Relaxed structures from a DFT study of interstitial Pd in Bi2Te3 (R-3m)

They can include metastable forms and reference structures, such as a clean host or a free molecule. Learned potentials proposed many of the starting structures, and made any amorphous part.

A periodic cell (Bi20PdTe30, charge +2), relaxed in r2SCAN+rVV10:
51
Lattice="-10.9873 3.8061 0 -2.1975 6.3435 -10.4599 -2.1975 -8.8809 -10.4599" pbc="T T T"
Bi -8.759 -0.087 -18.857
Bi -13.169 0 -18.877
Te -11 -1.275 -17.096
Te -6.606 -1.342 -17.099
Te -13.191 2.506 -17.132
Te -13.168 -2.53 -14.29
Te -8.797 -2.483 -14.268
Te -4.387 -2.478 -14.297
Te -10.955 1.321 -14.287
Te -13.155 5.091 -14.277
Te -6.6 1.317 -14.203
Te -8.716 5.086 -14.239
Bi -13.214 0.04 -12.615
Bi -11 -3.804 -12.506
Bi -6.607 -3.77 -12.547
Bi -8.846 -0.011 -12.508
Bi -4.373 0.006 -12.496
Bi -10.979 3.81 -12.532
Bi -13.162 7.537 -12.519
Bi -6.601 3.773 -12.392
Te -8.765 -5.07 -10.471
Te -4.392 -5.135 -10.527
Te -6.606 -1.248 -10.475
Te -13.159 2.51 -10.509
Te -4.374 2.519 -10.45
Te -2.219 6.34 -10.457
Te -11.005 6.367 -10.514
Te -10.965 -1.289 -10.41
Te -8.809 2.568 -10.416
Te -6.59 6.404 -10.399
Bi -4.378 -2.5 -8.533
Bi -2.216 -6.445 -8.438
Bi -8.807 -2.463 -8.413
Bi -10.987 1.268 -8.392
Bi -6.608 1.265 -8.431
Bi -2.135 1.282 -8.416
Bi -4.378 5.04 -8.378
Bi -8.756 5.038 -8.312
Te -2.261 -3.819 -6.689
Te -8.81 -0.015 -6.65
Te -4.381 -0.046 -6.722
Te -2.187 3.755 -6.655
Te -6.468 -3.744 -6.608
Te -6.596 3.746 -6.63
Te -11.013 3.755 -6.636
Pd -4.381 -2.543 -5.237
Te -2.313 -1.333 -3.864
Te -8.778 2.573 -3.794
Te -4.375 2.612 -3.827
Bi -2.223 1.363 -2.066
Bi -6.568 1.367 -2.033

A periodic cell (Bi20PdTe30, charge +2, atomic moments summing to 1.5 μB), relaxed in r2SCAN+rVV10:
51
Lattice="-10.9873 3.8061 0 -2.1975 6.3435 -10.4599 -2.1975 -8.8809 -10.4599" pbc="T T T"
Te -4.417 -2.536 -20.904
Bi -8.784 -0.07 -18.867
Bi -13.191 -0.028 -18.873
Te -11.012 -1.301 -17.105
Te -6.622 -1.336 -17.119
Te -13.215 2.491 -17.143
Te -13.186 -2.524 -14.3
Te -8.8 -2.492 -14.295
Te -4.391 -2.482 -14.296
Te -10.992 1.307 -14.307
Te -13.154 5.102 -14.281
Te -8.708 5.072 -14.251
Te -6.583 1.364 -14.242
Bi -6.607 -3.771 -12.564
Bi -13.22 0.007 -12.597
Bi -10.992 3.786 -12.551
Bi -11.009 -3.799 -12.53
Bi -8.866 -0.008 -12.546
Bi -4.356 0.012 -12.5
Bi -13.158 7.561 -12.515
Bi -6.583 3.807 -12.375
Te -8.795 -5.097 -10.502
Te -4.411 -5.123 -10.522
Te -10.992 -1.277 -10.468
Te -6.622 -1.256 -10.503
Te -13.178 2.534 -10.524
Te -11.008 6.328 -10.474
Te -8.82 2.518 -10.418
Te -4.393 2.503 -10.438
Te -6.604 6.371 -10.421
Bi -4.429 -2.561 -8.568
Bi -2.24 -6.452 -8.459
Bi -8.84 -2.509 -8.425
Bi -6.655 1.233 -8.44
Bi -11.005 1.263 -8.391
Bi -2.147 1.256 -8.396
Bi -4.405 5.019 -8.378
Bi -8.779 5.045 -8.345
Te -6.561 -3.795 -6.672
Te -2.306 -3.823 -6.691
Te -8.842 -0.053 -6.658
Te -4.427 -0.119 -6.698
Te -11.009 3.745 -6.636
Te -6.618 3.727 -6.646
Te -2.214 3.74 -6.644
Pd -4.411 -2.549 -5.237
Te -2.254 -1.303 -3.809
Te -8.784 2.563 -3.797
Te -4.39 2.586 -3.824
Bi -2.228 1.316 -2.078
Bi -6.574 1.358 -2.024

A periodic cell (Bi20PdTe30, charge +4), relaxed in r2SCAN+rVV10:
51
Lattice="-10.9873 3.8061 0 -2.1975 6.3435 -10.4599 -2.1975 -8.8809 -10.4599" pbc="T T T"
Bi -8.756 -0.05 -18.85
Bi -13.159 0.005 -18.865
Te -13.188 2.537 -17.159
Te -10.983 -1.253 -17.082
Te -6.595 -1.302 -17.118
Te -11.003 1.34 -14.352
Te -13.178 -2.512 -14.324
Te -8.802 -2.458 -14.321
Te -4.403 -2.425 -14.331
Te -13.117 5.133 -14.292
Te -6.569 1.458 -14.222
Bi -13.252 0.045 -12.669
Bi -6.602 -3.72 -12.601
Bi -8.897 0.014 -12.59
Bi -10.972 3.79 -12.585
Bi -11.005 -3.768 -12.538
Bi -4.317 0.052 -12.505
Bi -13.113 7.549 -12.487
Bi -6.559 3.83 -12.277
Te -4.402 -5.119 -10.55
Te -13.151 2.576 -10.565
Te -8.767 -5.076 -10.521
Te -10.963 -1.23 -10.473
Te -6.608 -1.201 -10.535
Te -11.001 6.349 -10.469
Te -2.209 -8.833 -10.418
Te -8.821 2.538 -10.374
Te -4.371 2.507 -10.406
Te -6.581 6.429 -10.394
Bi -4.428 -2.524 -8.663
Bi -2.245 -6.451 -8.49
Bi -8.856 -2.436 -8.448
Bi -6.665 1.26 -8.436
Bi -2.086 1.293 -8.352
Bi -11.003 1.324 -8.348
Bi -4.378 5.028 -8.345
Bi -8.716 5.07 -8.275
Te -2.359 -3.761 -6.68
Te -6.504 -3.711 -6.684
Te -4.411 -0.152 -6.724
Te -8.851 -0.014 -6.648
Te -6.579 3.738 -6.612
Te -10.963 3.779 -6.592
Te -2.178 3.77 -6.625
Pd -4.389 -2.518 -5.238
Te -6.425 -1.278 -3.8
Te -2.278 -1.325 -3.797
Te -8.782 2.579 -3.777
Te -4.385 2.609 -3.83
Bi -2.224 1.36 -2.098
Bi -6.537 1.416 -1.993

A periodic cell (Bi20PdTe30, charge +4, atomic moments summing to 1.3 μB), relaxed in r2SCAN+rVV10:
51
Lattice="-10.9873 3.8061 0 -2.1975 6.3435 -10.4599 -2.1975 -8.8809 -10.4599" pbc="T T T"
Bi -13.154 -0.019 -18.872
Bi -8.741 0.053 -18.846
Te -10.928 -1.255 -17.127
Te -6.615 -1.303 -17.119
Te -13.226 2.471 -17.135
Te -8.833 2.529 -17.088
Te -13.18 -2.741 -14.524
Te -8.774 -2.526 -14.321
Te -4.396 -2.477 -14.307
Te -10.993 1.313 -14.32
Te -6.643 1.32 -14.315
Te -13.192 5.124 -14.322
Bi -10.928 -3.868 -12.567
Bi -6.605 -3.778 -12.567
Bi -8.84 0.002 -12.581
Bi -4.471 0.037 -12.572
Bi -10.996 3.844 -12.593
Bi -13.206 0.215 -12.477
Bi -6.732 3.716 -12.483
Bi -13.125 7.505 -12.502
Te -2.247 -1.32 -10.586
Te -8.812 -5.049 -10.476
Te -4.39 -5.044 -10.486
Te -6.618 -1.275 -10.482
Te -8.838 2.485 -10.459
Te -13.171 -5.042 -10.422
Te -11.018 -1.245 -10.439
Te -4.355 2.49 -10.425
Te -10.985 6.272 -10.446
Te -6.548 6.346 -10.426
Bi -2.221 -6.507 -8.509
Bi -4.489 -2.608 -8.47
Bi -6.699 1.252 -8.501
Bi -8.821 -2.535 -8.388
Bi -11.115 1.125 -8.447
Bi -4.383 5.042 -8.359
Bi -8.628 5.19 -8.394
Bi -2.265 1.311 -8.283
Te -8.868 0.001 -6.674
Te -6.575 3.73 -6.669
Te -2.277 -3.756 -6.607
Te -4.436 -0.065 -6.615
Te -2.213 3.769 -6.598
Pd -1.844 -1.061 -6.352
Te -10.713 4.164 -6.113
Te -6.571 -1.213 -3.788
Te -8.716 2.503 -3.774
Te -4.404 2.552 -3.816
Te -2.227 -1.297 -3.687
Bi -2.218 1.276 -2.117
Bi -6.56 1.257 -1.975

A periodic cell (Bi20PdTe30), relaxed in r2SCAN+rVV10 with forces of up to 0.11 eV/Å left:
51
Lattice="-10.9873 3.8061 0 -2.1975 6.3435 -10.4599 -2.1975 -8.8809 -10.4599" pbc="T T T"
Bi -13.176 -0.027 -18.87
Bi -8.777 0.012 -18.862
Te -10.987 -1.316 -17.151
Te -6.609 -1.318 -17.129
Te -13.232 2.481 -17.144
Te -8.828 2.491 -17.094
Te -13.138 -2.457 -14.272
Te -8.766 -2.496 -14.287
Te -4.376 -2.477 -14.278
Te -10.963 1.319 -14.278
Te -13.175 5.111 -14.281
Te -6.593 1.304 -14.25
Te -8.777 5.12 -14.243
Bi -10.973 -3.753 -12.497
Bi -6.586 -3.785 -12.542
Bi -8.801 -0.006 -12.541
Bi -4.402 0.011 -12.5
Bi -13.183 0.054 -12.519
Bi -11 3.821 -12.521
Bi -6.63 3.788 -12.461
Bi -13.163 7.598 -12.544
Te -8.783 -5.061 -10.457
Te -4.392 -5.058 -10.482
Te -6.593 -1.287 -10.458
Te -2.221 -1.26 -10.46
Te -11.001 -1.244 -10.454
Te -8.832 2.528 -10.474
Te -4.386 2.521 -10.461
Te -10.997 6.346 -10.483
Te -6.54 6.358 -10.47
Bi -2.205 -6.428 -8.502
Bi -6.663 1.259 -8.494
Bi -8.721 5.116 -8.518
Bi -8.812 -2.532 -8.385
Bi -4.384 5.046 -8.386
Bi -4.375 -2.539 -8.32
Bi -2.192 1.22 -8.321
Bi -11.079 1.301 -8.285
Te -6.631 3.758 -6.718
Te -8.832 -0.031 -6.645
Te -4.52 -0.005 -6.607
Te -2.2 3.761 -6.636
Te -10.852 3.87 -6.594
Te -2.264 -4.007 -6.532
Pd -2.131 -1.325 -6.515
Te -2.214 -1.248 -3.762
Te -8.752 2.591 -3.785
Te -4.369 2.591 -3.809
Bi -2.167 1.334 -2.08
Bi -6.588 1.294 -2.049
Te -10.976 3.794 -0.017

A periodic cell (Bi20PdTe30, charge +1, atomic moments summing to 0.7 μB), relaxed in r2SCAN+rVV10:
51
Lattice="-10.9873 3.8061 0 -2.1975 6.3435 -10.4599 -2.1975 -8.8809 -10.4599" pbc="T T T"
Bi -8.766 -0.051 -18.857
Bi -13.176 -0.007 -18.871
Te -11 -1.289 -17.106
Te -6.606 -1.329 -17.106
Te -13.195 2.5 -17.127
Te -13.168 -2.516 -14.283
Te -8.785 -2.483 -14.267
Te -4.371 -2.484 -14.278
Te -10.96 1.318 -14.276
Te -13.155 5.108 -14.27
Te -6.583 1.326 -14.233
Te -8.737 5.098 -14.245
Bi -13.19 0.022 -12.567
Bi -10.993 -3.797 -12.512
Bi -6.598 -3.773 -12.533
Bi -8.827 0.001 -12.508
Bi -4.37 0.011 -12.503
Bi -10.986 3.819 -12.524
Bi -13.168 7.58 -12.514
Bi -6.596 3.8 -12.427
Te -8.779 -5.071 -10.467
Te -4.391 -5.112 -10.505
Te -6.602 -1.258 -10.472
Te -13.168 2.524 -10.492
Te -4.38 2.528 -10.454
Te -2.204 6.341 -10.461
Te -10.992 6.356 -10.488
Te -10.976 -1.279 -10.434
Te -8.797 2.553 -10.432
Te -6.594 6.382 -10.423
Bi -4.385 -2.529 -8.497
Bi -2.207 -6.419 -8.429
Bi -8.8 -2.504 -8.414
Bi -10.979 1.259 -8.401
Bi -6.609 1.258 -8.422
Bi -2.155 1.271 -8.416
Bi -4.387 5.047 -8.394
Bi -8.779 5.054 -8.359
Te -2.241 -3.833 -6.686
Te -4.395 -0.055 -6.69
Te -8.81 -0.032 -6.654
Te -6.608 3.753 -6.65
Te -2.202 3.756 -6.657
Te -6.528 -3.784 -6.627
Te -11.009 3.758 -6.648
Pd -4.382 -2.544 -5.241
Te -2.256 -1.29 -3.841
Te -8.772 2.578 -3.799
Te -4.377 2.601 -3.82
Bi -2.216 1.325 -2.07
Bi -6.578 1.341 -2.041

A periodic cell (Bi20PdTe30, charge +3, atomic moments summing to 0.7 μB), relaxed in r2SCAN+rVV10:
51
Lattice="-10.9873 3.8061 0 -2.1975 6.3435 -10.4599 -2.1975 -8.8809 -10.4599" pbc="T T T"
Te -4.412 -2.521 -20.887
Bi -8.761 -0.089 -18.857
Bi -13.167 -0.011 -18.863
Te -10.993 -1.277 -17.084
Te -6.603 -1.336 -17.106
Te -13.191 2.509 -17.136
Te -13.171 -2.529 -14.303
Te -8.797 -2.481 -14.289
Te -4.391 -2.462 -14.306
Te -10.975 1.322 -14.31
Te -13.137 5.101 -14.279
Te -6.58 1.37 -14.205
Te -8.672 5.068 -14.245
Bi -6.602 -3.752 -12.565
Bi -13.229 0.036 -12.635
Bi -11 -3.795 -12.52
Bi -8.869 -0.009 -12.538
Bi -4.342 0.021 -12.49
Bi -10.973 3.793 -12.549
Bi -13.14 7.539 -12.511
Bi -6.573 3.793 -12.339
Te -8.768 -5.088 -10.497
Te -4.395 -5.136 -10.534
Te -6.61 -1.234 -10.498
Te -13.152 2.532 -10.531
Te -11.009 6.35 -10.489
Te -10.961 -1.275 -10.436
Te -8.813 2.546 -10.394
Te -4.369 2.504 -10.427
Te -6.586 6.406 -10.394
Bi -4.407 -2.52 -8.586
Bi -2.231 -6.462 -8.454
Bi -8.829 -2.463 -8.419
Bi -6.638 1.248 -8.435
Bi -10.993 1.282 -8.375
Bi -2.113 1.279 -8.388
Bi -4.38 5.023 -8.36
Bi -8.741 5.042 -8.294
Te -2.311 -3.797 -6.68
Te -4.398 -0.101 -6.719
Te -6.487 -3.741 -6.64
Te -8.829 -0.027 -6.646
Te -6.591 3.732 -6.622
Te -10.995 3.753 -6.618
Te -2.187 3.751 -6.635
Pd -4.39 -2.54 -5.232
Te -2.294 -1.336 -3.832
Te -8.776 2.569 -3.791
Te -4.379 2.607 -3.82
Bi -2.221 1.362 -2.07
Bi -6.554 1.388 -2.013

A periodic cell (Bi20PdTe30, charge +3, atomic moments summing to 0.7 μB), relaxed in r2SCAN+rVV10 with forces of up to 0.14 eV/Å left:
51
Lattice="-10.9873 3.8061 0 -2.1975 6.3435 -10.4599 -2.1975 -8.8809 -10.4599" pbc="T T T"
Bi -8.8 0.038 -18.902
Bi -13.212 0.098 -18.797
Te -6.625 -1.3 -17.215
Te -13.273 2.593 -17.159
Te -11.013 -1.05 -16.879
Te -11.087 1.035 -14.756
Te -13.251 -2.652 -14.383
Te -8.811 -2.538 -14.358
Te -4.55 -2.458 -14.447
Te -6.564 1.305 -14.336
Te -13.148 5.111 -14.321
Bi -13.47 -0.121 -12.844
Bi -11.03 -3.832 -12.557
Bi -6.651 -3.831 -12.584
Bi -8.649 -0.141 -12.624
Bi -4.382 0.009 -12.608
Bi -13.213 7.64 -12.55
Bi -6.575 3.817 -12.523
Bi -10.984 4.082 -12.461
Pd -11.125 1.209 -12.052
Te -8.844 -5.067 -10.527
Te -4.467 -5.074 -10.52
Te -6.576 -1.255 -10.499
Te -11 -1.195 -10.524
Te -13.094 2.474 -10.526
Te -4.372 2.476 -10.487
Te -6.626 6.297 -10.49
Te -10.987 6.383 -10.473
Te -8.811 2.571 -10.387
Bi -2.262 -6.321 -8.497
Bi -8.79 -2.501 -8.478
Bi -8.761 4.903 -8.454
Bi -4.411 5.036 -8.473
Bi -4.358 -2.537 -8.422
Bi -6.549 1.231 -8.391
Bi -2.179 1.243 -8.396
Bi -10.99 1.231 -8.291
Te -6.593 -3.808 -6.756
Te -2.247 -3.896 -6.66
Te -4.387 -0.056 -6.652
Te -6.59 3.76 -6.672
Te -2.224 3.752 -6.692
Te -8.777 -0.071 -6.638
Te -10.986 3.764 -6.614
Te -2.209 -1.267 -3.851
Te -6.545 -1.26 -3.842
Te -8.776 2.564 -3.84
Te -4.386 2.56 -3.849
Bi -2.259 1.219 -2.095
Bi -6.572 1.284 -2.103
Te -10.978 3.772 -0.038

A periodic cell (Bi20PdTe30), relaxed in r2SCAN+rVV10:
51
Lattice="-10.9873 3.8061 0 -2.1975 6.3435 -10.4599 -2.1975 -8.8809 -10.4599" pbc="T T T"
Bi -8.817 -0.112 -18.813
Bi -13.197 -0.025 -18.849
Te -11.073 -1.362 -17.071
Te -6.59 -1.34 -17.086
Te -13.247 2.459 -17.073
Te -8.831 2.493 -17.086
Te -13.18 -2.476 -14.29
Te -8.802 -2.47 -14.326
Te -4.363 -2.479 -14.289
Te -10.954 1.347 -14.281
Te -6.562 1.302 -14.274
Te -13.14 5.132 -14.26
Bi -6.609 -3.803 -12.607
Bi -10.996 -3.767 -12.547
Bi -13.175 0.03 -12.532
Bi -8.797 0.013 -12.543
Bi -4.377 0.012 -12.527
Bi -10.968 3.832 -12.513
Bi -6.584 3.814 -12.529
Bi -13.184 7.641 -12.518
Te -2.201 -8.868 -10.47
Te -8.834 -5.091 -10.504
Te -4.32 -5.097 -10.52
Te -11.001 -1.252 -10.472
Te -6.602 -1.196 -10.473
Te -13.157 2.55 -10.467
Te -8.776 2.524 -10.455
Te -4.392 2.536 -10.462
Te -6.597 6.33 -10.473
Te -10.972 6.362 -10.467
Pd -6.563 -3.818 -9.473
Bi -2.201 -6.369 -8.38
Bi -10.976 1.249 -8.373
Bi -6.593 1.268 -8.367
Bi -2.199 1.254 -8.408
Bi -8.809 5.045 -8.404
Bi -4.394 5.056 -8.41
Bi -8.863 -2.494 -8.32
Bi -4.31 -2.491 -8.303
Te -11.019 3.753 -6.651
Te -2.22 3.762 -6.658
Te -2.164 -3.894 -6.592
Te -8.809 0.004 -6.577
Te -4.399 0.034 -6.585
Te -6.614 3.776 -6.643
Te -4.359 2.575 -3.875
Te -6.551 -1.237 -3.831
Te -2.178 -1.232 -3.819
Te -8.772 2.597 -3.817
Bi -6.576 1.284 -2.103
Bi -2.198 1.288 -2.078

A periodic cell (Bi20PdTe30, charge +4), relaxed in r2SCAN+rVV10:
51
Lattice="-10.9873 3.8061 0 -2.1975 6.3435 -10.4599 -2.1975 -8.8809 -10.4599" pbc="T T T"
Bi -8.857 0.112 -18.877
Bi -13.172 -0.031 -18.816
Te -10.988 -1.279 -17.095
Te -8.839 2.513 -17.083
Te -13.272 2.632 -17.098
Te -6.604 -1.142 -17.041
Pd -4.357 -0.285 -15.468
Te -4.418 -2.95 -14.683
Te -13.148 -2.547 -14.266
Te -8.806 -2.498 -14.256
Te -6.408 1.15 -14.217
Te -10.944 1.281 -14.248
Te -13.332 4.919 -14.244
Te -8.795 5.093 -14.231
Bi -6.66 -3.888 -12.575
Bi -13.181 -0.104 -12.608
Bi -10.987 -3.797 -12.513
Bi -8.749 -0.019 -12.497
Bi -10.962 3.72 -12.499
Bi -6.588 3.925 -12.438
Bi -13.203 7.759 -12.433
Bi -4.395 0.236 -12.138
Te -4.419 -5.025 -10.464
Te -11.019 -1.232 -10.497
Te -6.574 6.269 -10.463
Te -2.231 6.281 -10.475
Te -8.793 -5.067 -10.42
Te -8.809 2.56 -10.449
Te -4.41 2.606 -10.359
Te -6.623 -1.221 -10.35
Te -2.17 -1.246 -10.305
Te -11.05 6.377 -10.32
Bi -2.206 -6.219 -8.488
Bi -4.442 -2.55 -8.36
Bi -2.19 1.055 -8.375
Bi -8.762 -2.444 -8.342
Bi -6.578 1.236 -8.265
Bi -10.912 1.269 -8.343
Bi -8.807 5.058 -8.348
Bi -4.418 5.189 -8.184
Te -2.207 -3.823 -6.668
Te -4.415 -0.068 -6.563
Te -11.004 3.74 -6.578
Te -6.625 3.818 -6.553
Te -8.811 -0.042 -6.545
Te -2.222 3.948 -6.353
Te -2.187 -1.194 -3.761
Te -4.469 2.513 -3.759
Te -8.796 2.557 -3.766
Bi -6.67 1.233 -2.004
Bi -2.229 1.285 -2.014

A periodic cell (Bi20PdTe30, charge +1, atomic moments summing to 0.7 μB), relaxed in r2SCAN+rVV10 with forces of up to 0.11 eV/Å left:
51
Lattice="-10.9873 3.8061 0 -2.1975 6.3435 -10.4599 -2.1975 -8.8809 -10.4599" pbc="T T T"
Bi -8.894 0.005 -18.931
Bi -13.314 0.009 -18.753
Te -11.066 -1.298 -17.109
Te -6.734 -1.295 -17.08
Te -13.09 2.601 -17.065
Pd -4.351 -2.607 -16.861
Te -13.219 -2.511 -14.295
Te -6.616 1.314 -14.293
Te -13.189 5.141 -14.299
Te -8.815 -2.503 -14.247
Te -4.448 -2.535 -14.185
Te -11.003 1.313 -14.25
Bi -6.639 3.837 -12.559
Bi -11.032 -3.81 -12.532
Bi -6.695 -3.841 -12.454
Bi -13.185 -0.06 -12.539
Bi -8.824 0.024 -12.518
Bi -4.423 0.098 -12.546
Bi -11.023 3.856 -12.514
Bi -13.224 7.665 -12.545
Te -8.891 -5.107 -10.466
Te -11.036 -1.273 -10.476
Te -6.584 -1.251 -10.475
Te -2.239 -1.27 -10.473
Te -8.824 2.548 -10.469
Te -4.422 2.553 -10.496
Te -6.629 6.319 -10.465
Te -2.259 6.346 -10.475
Te -11.043 6.374 -10.462
Te -4.425 -5.093 -10.447
Bi -8.749 -2.488 -8.505
Bi -2.222 1.147 -8.521
Bi -4.423 -2.564 -8.376
Bi -11.003 1.238 -8.407
Bi -6.609 1.277 -8.414
Bi -8.842 5.074 -8.406
Bi -4.43 5.063 -8.379
Bi -2.227 -6.374 -8.341
Te -6.67 -3.858 -6.702
Te -8.812 -0.04 -6.689
Te -4.442 -0.035 -6.668
Te -11.066 3.753 -6.686
Te -6.667 3.774 -6.658
Te -2.238 -3.852 -6.642
Te -2.325 3.624 -6.527
Te -6.619 -1.235 -3.846
Te -2.225 -1.205 -3.837
Te -8.811 2.591 -3.838
Te -4.444 2.579 -3.797
Bi -6.659 1.254 -2.103
Bi -2.251 1.276 -2.06

A periodic cell (Bi20PdTe30), relaxed in r2SCAN+rVV10:
51
Lattice="-10.9873 3.8061 0 -2.1975 6.3435 -10.4599 -2.1975 -8.8809 -10.4599" pbc="T T T"
Bi -13.17 -0.015 -18.865
Bi -8.775 -0.011 -18.871
Te -10.99 -1.316 -17.125
Te -6.586 -1.296 -17.122
Te -13.189 2.492 -17.107
Te -13.147 -2.485 -14.276
Te -8.763 -2.509 -14.276
Te -4.362 -2.486 -14.267
Te -10.944 1.322 -14.265
Te -6.558 1.314 -14.267
Te -13.158 5.141 -14.271
Bi -10.984 -3.776 -12.526
Bi -6.574 -3.787 -12.519
Bi -13.162 0.023 -12.52
Bi -8.766 0.008 -12.534
Bi -4.393 0.01 -12.511
Bi -10.954 3.826 -12.507
Bi -6.59 3.827 -12.523
Bi -13.166 7.624 -12.476
Te -13.172 -5.068 -10.451
Te -8.768 -5.066 -10.457
Te -4.382 -5.078 -10.476
Te -10.965 -1.275 -10.482
Te -6.58 -1.27 -10.453
Te -13.176 2.54 -10.472
Te -8.772 2.535 -10.481
Te -10.964 6.347 -10.459
Te -6.575 6.35 -10.473
Te -4.386 2.54 -10.449
Bi -2.165 -6.375 -8.412
Bi -8.777 -2.581 -8.413
Bi -4.388 -2.55 -8.425
Bi -10.981 1.254 -8.433
Bi -6.567 1.252 -8.399
Bi -2.199 1.254 -8.417
Bi -8.759 5.066 -8.419
Bi -4.39 5.067 -8.4
Te -6.595 -3.847 -6.665
Te -4.4 -0.052 -6.661
Te -8.81 -0.033 -6.654
Te -10.989 3.76 -6.654
Te -6.599 3.763 -6.657
Te -2.207 3.757 -6.667
Te -2.181 -3.832 -6.642
Pd -10.976 1.257 -5.303
Te -2.144 -1.253 -3.817
Te -6.554 -1.209 -3.804
Te -8.8 2.554 -3.83
Te -4.359 2.583 -3.799
Bi -6.574 1.291 -2.051
Bi -2.174 1.306 -2.06

A periodic cell (Bi20PdTe30), relaxed in r2SCAN+rVV10 with forces of up to 0.11 eV/Å left:
51
Lattice="-10.9873 3.8061 0 -2.1975 6.3435 -10.4599 -2.1975 -8.8809 -10.4599" pbc="T T T"
Pd -6.495 -1.259 -19.88
Bi -13.155 0.001 -18.827
Bi -8.823 0.069 -18.745
Te -11.022 -1.325 -17.057
Te -6.606 -1.291 -17.051
Te -13.123 2.471 -17.027
Te -8.78 2.574 -17.011
Te -13.125 -2.451 -14.261
Te -4.331 -2.477 -14.254
Te -8.731 -2.431 -14.268
Te -6.52 1.334 -14.265
Te -13.141 5.139 -14.26
Te -10.912 1.346 -14.237
Bi -6.573 -3.768 -12.534
Bi -10.944 -3.749 -12.51
Bi -13.14 0.036 -12.494
Bi -4.359 0.032 -12.509
Bi -8.738 0.052 -12.498
Bi -10.96 3.856 -12.502
Bi -6.547 3.853 -12.53
Bi -13.159 7.659 -12.521
Te -13.08 -5.071 -10.499
Te -8.768 -5.033 -10.45
Te -4.389 -4.975 -10.459
Te -4.366 2.548 -10.454
Te -8.745 2.58 -10.45
Te -10.961 6.386 -10.452
Te -6.588 6.363 -10.473
Te -6.552 -1.259 -10.428
Te -10.929 -1.227 -10.441
Te -13.152 2.564 -10.437
Bi -10.96 1.287 -8.375
Bi -6.583 1.261 -8.388
Bi -2.172 1.274 -8.389
Bi -8.769 5.074 -8.376
Bi -2.079 -6.259 -8.279
Bi -8.756 -2.533 -8.346
Bi -4.369 -2.509 -8.346
Bi -4.386 4.98 -8.324
Te -2.177 -3.737 -6.556
Te -8.788 -0.025 -6.626
Te -4.39 -0.001 -6.622
Te -6.652 3.737 -6.591
Te -10.978 3.797 -6.635
Te -2.156 3.758 -6.602
Te -2.133 -1.2 -3.855
Te -6.545 -1.181 -3.788
Te -8.749 2.624 -3.801
Te -4.376 2.63 -3.849
Bi -6.568 1.333 -2.056
Bi -2.183 1.299 -2.129

A periodic cell (Bi20PdTe30), relaxed in r2SCAN+rVV10 with forces of up to 0.11 eV/Å left:
51
Lattice="-10.9873 3.8061 0 -2.1975 6.3435 -10.4599 -2.1975 -8.8809 -10.4599" pbc="T T T"
Bi -13.183 -0.015 -18.862
Bi -8.773 -0.018 -18.852
Te -10.993 -1.298 -17.112
Te -6.613 -1.321 -17.112
Te -13.213 2.494 -17.129
Te -13.176 -2.505 -14.274
Te -8.771 -2.481 -14.271
Te -4.362 -2.473 -14.263
Te -10.962 1.324 -14.271
Te -6.569 1.342 -14.285
Te -13.155 5.136 -14.266
Bi -10.984 -3.787 -12.522
Bi -6.584 -3.783 -12.531
Bi -13.171 0.01 -12.536
Bi -8.798 0.016 -12.526
Bi -4.377 0.025 -12.514
Bi -10.987 3.83 -12.525
Bi -6.581 3.825 -12.479
Bi -13.178 7.631 -12.519
Te -13.175 -5.07 -10.454
Te -8.792 -5.076 -10.474
Te -4.387 -5.081 -10.487
Te -10.985 -1.268 -10.455
Te -6.602 -1.267 -10.47
Te -13.18 2.536 -10.477
Te -4.379 2.535 -10.457
Te -10.985 6.349 -10.469
Te -8.786 2.539 -10.448
Te -6.594 6.349 -10.441
Bi -2.203 -6.377 -8.416
Bi -8.792 -2.554 -8.407
Bi -4.398 -2.556 -8.446
Bi -10.982 1.248 -8.397
Bi -6.605 1.244 -8.412
Bi -2.183 1.253 -8.401
Bi -8.799 5.068 -8.39
Bi -4.395 5.053 -8.398
Te -8.813 -0.059 -6.659
Te -6.616 3.746 -6.666
Te -2.211 3.749 -6.655
Te -11.007 3.755 -6.651
Te -6.566 -3.814 -6.618
Te -2.235 -3.827 -6.645
Te -4.411 -0.071 -6.641
Pd -4.386 -2.541 -5.237
Te -2.215 -1.26 -3.852
Te -6.547 -1.249 -3.819
Te -8.756 2.584 -3.794
Te -4.369 2.59 -3.816
Bi -6.581 1.303 -2.052
Bi -2.21 1.287 -2.075

A periodic cell (Bi20PdTe30, charge +1, atomic moments summing to 0.7 μB), relaxed in r2SCAN+rVV10 with forces of up to 0.15 eV/Å left:
51
Lattice="-10.9873 3.8061 0 -2.1975 6.3435 -10.4599 -2.1975 -8.8809 -10.4599" pbc="T T T"
Bi -13.157 -0.035 -18.865
Bi -8.76 0.014 -18.861
Te -10.971 -1.305 -17.14
Te -6.588 -1.304 -17.119
Te -13.22 2.48 -17.143
Te -8.823 2.506 -17.095
Te -13.15 -2.467 -14.287
Te -8.775 -2.5 -14.299
Te -4.383 -2.471 -14.284
Te -10.968 1.32 -14.287
Te -13.179 5.1 -14.297
Te -6.606 1.314 -14.247
Te -8.782 5.115 -14.243
Bi -6.601 -3.772 -12.552
Bi -13.153 7.558 -12.554
Bi -10.984 -3.754 -12.507
Bi -8.81 -0.015 -12.55
Bi -4.412 0.012 -12.514
Bi -13.185 0.053 -12.534
Bi -11 3.801 -12.532
Bi -6.652 3.786 -12.455
Te -8.781 -5.063 -10.459
Te -4.38 -5.058 -10.487
Te -6.584 -1.287 -10.454
Te -2.222 -1.261 -10.466
Te -11.001 -1.243 -10.456
Te -8.851 2.513 -10.46
Te -11.001 6.347 -10.479
Te -6.548 6.366 -10.468
Te -4.384 2.531 -10.448
Bi -2.174 -6.479 -8.523
Bi -6.658 1.281 -8.482
Bi -8.71 5.132 -8.497
Bi -8.797 -2.537 -8.395
Bi -4.38 5.046 -8.368
Bi -4.375 -2.534 -8.327
Bi -2.184 1.238 -8.335
Bi -11.069 1.279 -8.302
Te -6.629 3.761 -6.7
Te -8.822 -0.022 -6.649
Te -4.506 0.003 -6.603
Te -2.192 3.764 -6.636
Te -10.858 3.859 -6.602
Te -2.271 -3.994 -6.51
Pd -2.136 -1.349 -6.45
Te -8.763 2.587 -3.79
Te -4.38 2.591 -3.827
Te -2.219 -1.257 -3.743
Bi -6.592 1.295 -2.052
Bi -2.189 1.382 -2.075
Te -10.986 3.806 -0.015
